InAgZrMg (No. 47)
functional: r2SCAN
average volume per atom: 20.6 Å3/atom

(NH4)2Co(SO4)2·6H2O (P21/c)
functional: r²SCAN+U+rVV10
average volume per atom: 8.5 Å3/atom
experiment: volume 8.86 Å³/atom (298 K, diffraction)

HfTiRu2 (P4/mmm)
functional: r2SCAN
average volume per atom: 15.7 Å3/atom

BaAuInSn2 (I4mm)
functional: r2SCAN
average volume per atom: 28.4 Å3/atom

TlInCl4 (I41/amd)
functional: r²SCAN+rVV10
average volume per atom: 34.9 Å3/atom

SnRhTi (No. 8)
functional: r2SCAN
average volume per atom: 18.5 Å3/atom

CoSc2GeSi (No. 12)
functional: r2SCAN
average volume per atom: 16.4 Å3/atom

NiPb2CsCl8 (No. 2)
functional: r²SCAN+U+rVV10
average volume per atom: 27.8 Å3/atom

Zn2Ag4MgCa (No. 166)
functional: r2SCAN
average volume per atom: 18.6 Å3/atom

YTmTl2S4 (No. 10)
functional: r²SCAN+rVV10
average volume per atom: 25.3 Å3/atom

Pu2Ir3Zn (R-3m)
functional: r2SCAN
average volume per atom: 17.8 Å3/atom

NbTa3Ti (No. 12)
functional: r2SCAN
average volume per atom: 17.8 Å3/atom

Al6Ag3Co (No. 156)
functional: r2SCAN
average volume per atom: 16.4 Å3/atom

NaLaPo2 (R-3m)
functional: r²SCAN+rVV10
average volume per atom: 36.3 Å3/atom

Zr2TiSe4 (C2/m)
functional: r2SCAN
average volume per atom: 22.0 Å3/atom

Pd16Mg6Si7 (No. 225)
functional: r2SCAN
average volume per atom: 15.0 Å3/atom

Th2Tl3NaSe6 (No. 12)
functional: r²SCAN+rVV10
average volume per atom: 30.4 Å3/atom

Sn3GaMg4Sr2 (No. 115)
functional: r2SCAN
average volume per atom: 27.0 Å3/atom

MnPbK2I6 (No. 148)
functional: r²SCAN+U+rVV10
average volume per atom: 41.1 Å3/atom

ThHg2Rb2I6 (No. 12)
functional: r²SCAN+rVV10
average volume per atom: 46.2 Å3/atom

CeKGeS4 (No. 4)
functional: r²SCAN+rVV10
average volume per atom: 25.9 Å3/atom

Ag2CrO6P (No. 12)
functional: r²SCAN+U
average volume per atom: 12.2 Å3/atom

AlZnRh2Ca2 (No. 72)
functional: r2SCAN
average volume per atom: 20.0 Å3/atom

SnGaY (No. 156)
functional: r2SCAN
average volume per atom: 24.3 Å3/atom